Simulation summary

crystal	space group	system	method	remark	result	experimental value
CaLi2S2	P-3m1, #164	-	rev-vdW-DF2	-	wavenumber of the lowest-lying optical phonon at the Brillouin zone centre (negative if imaginary) 172.0 1/cm	-
ThCr2Si2-type LaNi2As2	-	-	DFT (PBEsol)	-	density of states N(E) averaged over approximately EF ± 0.2 eV 0.425 states/eV per atom	-
TaSiBi	P4/nmm, #129	-	PET-OMAD-S (machine-learned potential)	-	single-crystal elastic constant C44 97.07 GPa; Poisson's ratio (Voigt–Reuss–Hill average) 0.253; longitudinal sound velocity vl (polycrystalline) 4.233 km s⁻¹; vt (polycrystal) 2.435 km s⁻¹; ΘD (elastic) 300.6 K	-
AlInSSe2	Cc, #9	-	PET-OMat-S (machine-learned potential)	-	cell volume per atom 27.5 Å³ per atom	-
Zn3S2Te	Imm2, #44	-	Stillinger-Weber (force field)	-	cell volume per atom 22.8 Å³ per atom	-
CdCuVO4	Cm	-	DFT-LDA	-	magnetic moment 0.00 Bohr magnetons per atom	-
Ru2W3C2N3	P-6m2, #187	-	r2SCAN meta-GGA	-	density of states N(E) averaged over approximately EF ± 0.2 eV 0.492 states/eV per atom; spin polarization near EF 29.13 %; largest on-site spin moment 0.816 Bohr magnetons	-
Ru2NiPtO8	Immm	on the lattice of Ru2PdPtO8	DFT (PBEsol)	-	nearest-neighbor distance averaged over all atoms 1.941 angstrom; mean Ni-site bond distance (CN = 6) 1.995 angstrom	-
PtNiSi	P3m1	+3.6% uniaxial strain along [1-100]	HSE06 hybrid DFT	-	calculated band gap 0.00 eV	unstrained PtNiSi (P-62m): band gap 0 eV (metallic, no gap)
chalcostibite copper antimony disulfide	-	(001)-plane biaxial strain: -1.6%	HSE06 hybrid DFT	-	unit cell dimension a 5.970 angstrom; b lattice parameter 3.746 angstrom; lattice parameter c 14.77 angstrom; density 5.017 g cm⁻³; nearest-neighbor distance averaged over all atoms 2.339 angstrom; shortest Cu nearest-neighbour distance 2.305 angstrom	CuSbS2 (Pnma): a = 6.016, b = 3.797, c = 14.499 Å (diffraction, on the paper's own axes); unstrained CuSbS2 (chalcostibite, Pnma): density 5.011 g/cm³ (calculated from X-ray cell)
PdAl2	Fm-3m, #225	-	r2SCAN meta-GGA	-	B0 122 GPa	-
Sc2Pd3Sn2	R3m, #160	-	HSE06 hybrid DFT	-	formation energy per atom -1.03 eV per atom	-
LiNa2CuO2	I4/mmm, #139	-	DFT (PBEsol)	-	single-crystal elastic constant C33 257.6 GPa; single-crystal elastic constant C44 15.91 GPa; Poisson's ratio (Voigt–Reuss–Hill average) 0.258; longitudinal sound velocity vl (polycrystalline) 5.575 km s⁻¹; vt (polycrystal) 3.182 km s⁻¹; ΘD (elastic) 438.1 K	-
CaIn2As2	R-3m, #166	-	PET-OMAD-S (machine-learned potential)	-	B0 49 GPa	-
Cd2OS	Pnma, #62	-	r2SCAN meta-GGA	without LO-TO splitting	highest optical phonon frequency at Γ 519 1/cm	-
CsLiMnTe2	I-4m2	-	r2SCAN meta-GGA	not the ground state	cell volume per atom 33.1 Å³ per atom	-